| compound | space group | system | theory | remark | result | experimental value |
|---|---|---|---|---|---|---|
| rhombohedral Ni3Pb2 | R-3m, no. 166 | - | PET-OMat-S (machine-learned potential) | - | G_Hill 36.14 GPa; isotropic Young's modulus in the Voigt–Reuss–Hill (VRH) scheme 96.06 GPa; elastic stiffness c11 148.3 GPa; elastic stiffness c12 81.56 GPa; elastic stiffness c13 59.66 GPa; elastic stiffness c33 146.4 GPa | - |
| WMoS3Se | - | 2D sheet | PET-OMat-S (machine-learned potential) | - | in-plane ⟨Y2D⟩ 113.7 N/m | - |
| trigonal Ge2SbGaTe5 | P3m1, no. 156 | biaxial ε∥ = +3%, (0001) plane | vdW-DF-C09 | doubtful | DOS near EF (about ±0.2 eV) 0.200 states/eV per atom | - |
| cubic perovskite lanthanum aluminate | - | ε_[111] = -0.8%, uniaxial | DFT (PBE) | - | energy difference ΔE with respect to the unstrained lattice 0.833 meV per atom; uniaxial stress (tension positive) -2.904 GPa | - |
| orthorhombic SiGe9 | Imm2, no. 44 | - | PET-OMat-S (machine-learned potential) | - | lowest ω_opt(Γ) (< 0 if imaginary) 65.64 1/cm | - |
| Ir2Pd3 | Immm | - | DFT (PBE) | - | theoretical bandgap 0.00 eV | - |
| trigonal W2SeTe3 | P3m1, no. 156 | - | HSE06@PBE | - | theoretical bandgap 1.03 eV | - |
| tetragonal LiAg3 | I4/mmm, no. 139 | biaxial ε∥ = +1.5%, (001) plane | revPBE+D3(BJ) | - | DOS near EF (about ±0.2 eV) 0.290 states/eV per atom; average Fermi velocity 10.86 10⁵ m/s | - |
| trigonal GeBi4Te7 | P-3m1, no. 164 | - | HSE06 hybrid DFT | - | theoretical lowest direct bandgap 0.750 eV | band gap = 0.21 eV (powder, temperature dependence of resistivity in the intrinsic region) |
| HfTiO4 | P21/m | at 1.5 GPa | DFT (PBE) | - | volume 10.9 Å3/atom | - |
| cubic KMo2S6 | Fd-3m, no. 227 | - | MACE-MPA-0 (machine-learned potential) | - | bulk elastic modulus 27 GPa | - |
| WO3 | Pm-3m | - | DFT (PBEsol) | doubtful | average electron effective mass 0.23 m₀ | WO3 (P21/c): electron mass = 0.9 m_e (298 K, approximate value) |
| tetragonal Cu3Co3Ni4 | P4mm, no. 99 | - | MACE-MPA-0 (machine-learned potential) | - | elastic stiffness c44 116.9 GPa | - |
| SnYSbTe4 | - | sheet, on the lattice of SnBiSbTe4 | DFT (PBEsol) | - | hole conductivity effective mass (directional harmonic mean) 0.215 m₀ | - |
| NaCuO | P4/mmm | - | DFT (PBEsol) | - | E_f -0.91 eV per atom | - |
| orthorhombic CuSb2Au | Cmmm, no. 65 | - | DFT (PBE) | doubtful | average Fermi velocity 11.36 10⁵ m/s | - |
| orthorhombic WMoO6 | Cmcm, no. 63 | biaxial ε∥ = -4.5%, (001) plane | HSE06@PBE | - | theoretical bandgap 1.65 eV | - |
| Li2LaAl | Fm-3m | - | MACE-MPA-0 (machine-learned potential) | - | E_f -0.18 eV per atom | - |
| HgNiCl4 | - | sheet | PBE+U | - | electron affinity χ 4.92 eV | - |
| Mg3CdO4 | Cm | - | SevenNet-l3i5 (machine-learned potential) | - | volume 12.7 Å3/atom | - |
| VWS2Se2 | - | sheet | DFT (PBEsol) | - | WF 5.59 eV | - |
| trigonal Al2NP | P3m1, no. 156 | - | PET-OMAD-S (machine-learned potential) | - | elastic stiffness c44 36.40 GPa | - |
| tetragonal BAlP2 | P-4m2, no. 115 | - | MACE-MPA-0+D3(BJ) (machine-learned potential) | - | volume 15.1 Å3/atom | - |
| orthorhombic TaNbP2 | Pmm2, no. 25 | +1% uniaxial deformation along [100], cell otherwise fixed | r2SCAN meta-GGA | - | DOS near EF (about ±0.2 eV) 0.161 states/eV per atom | - |
| orthorhombic Zr3TiSe8 | Amm2, no. 38 | - | DFT (PBE) | - | mass density 4.451 g cm⁻³; average nearest-neighbour interatomic distance 2.575 Å; cell length a 5.321 Å; length of lattice vector b 7.502 Å; c-axis length 17.82 Å; average Se-site bond length (2 nearest neighbors) 2.619 Å | - |
| rhombohedral InGa2AlSb4 | R3m, no. 160 | biaxial ε∥ = +1%, (11-20) plane | DFT (PBE) | - | volume 32.1 Å3/atom | - |
| rhombohedral BiSbSe3 | R3m, no. 160 | - | PBE+D3(BJ) | - | lowest ω_opt(Γ) (< 0 if imaginary) 48.89 1/cm | - |
| Cu4S2SeTe | P3m1 | - | PET-MAD-S 1.6 (machine-learned potential) | - | G_Hill 15.49 GPa; isotropic Young's modulus in the Voigt–Reuss–Hill (VRH) scheme 43.61 GPa; elastic stiffness c11 95.58 GPa; elastic stiffness c12 67.37 GPa; elastic stiffness c13 67.52 GPa; elastic stiffness c33 121.5 GPa | - |
| tetragonal Ge2SSe | P4/mmm, no. 123 | - | DFT-LDA | - | bulk elastic modulus 72 GPa | - |
| Fe2CoPd2 | I4mm | - | DFT-LDA | - | DOS near EF (about ±0.2 eV) 0.878 states/eV per atom; electron spin polarization in an energy window around EF -61.59 %; maximum site-projected spin moment 2.864 Bohr magnetons | - |
| monoclinic InGaS3 | Cm, no. 8 | - | HSE06@PBE | - | theoretical bandgap 1.91 eV | InGaS3 (P61): band gap = 2.73 eV (imaging spectroscopic ellipsometry) |
| orthorhombic Hf2ZrTiN4 | Cmmm, no. 65 | pressure: 2 GPa | DFT (PBEsol) | - | longest N–X distance (X = first-shell neighbor) 2.270 Å; relative change in volume ΔV/V0 -0.694 % | - |